Calculated properties

1. Cd4BeS5 [I-4m2]: r2SCAN meta-GGA m_e* 0.20 m0
2. NiPtAl2 [Fm-3m]: HSE12s elastic stiffness constant C44 98.94 GPa, VRH Poisson's ratio 0.373
3. Ca2LaTaO6 [R-3], on the lattice of Sr2LaTaO6: GAM lowest optical-branch frequency at the BZ center (negative for an imaginary mode) 80.87 cm-1, direction-averaged optical dielectric constant 4.359, long-wavelength index of refraction (isotropic average) 2.088, Δn (n_e − n_o) -0.004
4. Ag2Au4In [Cm]: HISS atomic volume 18.0 A^3/atom
5. ScGaAl2N4 [P4mm], at 4 GPa: MS0 atomic volume 9.3 A^3/atom
6. K2Ca2BiAs [P4mm], -0.75% biaxial strain in the (001) plane: DFT (PBEsol) atomic volume 35.7 A^3/atom
7. Sr3Ag2Mg2P4 [P-3m1]: optB88-vdW m_e* 0.43 m0
8. Cs3KAg2P2 [Pm]: r2SCAN meta-GGA (remark: doubtful) ε_s 12.0
9. Pb2F2ClBr [P4mm]: DFT (PBEsol) elastic stiffness constant C13 39.18 GPa, elastic stiffness constant C33 50.71 GPa, elastic stiffness constant C44 18.85 GPa, VRH Poisson's ratio 0.329, polycrystalline longitudinal elastic wave velocity v_l 3.137 km s⁻¹, speed of sound (shear waves, polycrystal) 1.584 km s⁻¹
10. V2Al3Zn3 [C222]: HSE06 hybrid DFT (remark: doubtful: the cell and its end members may not have kept one structure) formation energy referenced to the I4/mmm phases of VAl3 and VZn3 22.63 meV/atom
11. Cd4HgTe5 [R3m], at 8 GPa: DD-RSH-CAM theoretical band-gap energy 1.67 eV [experiment: Cd4HgTe5 (alloy, F-43m) at ambient pressure: band gap 1.05 eV (300 K, optical transmission)]
12. CaYAu2Ga4 [Amm2]: DFT (PBEsol) θ_D^el 306.9 K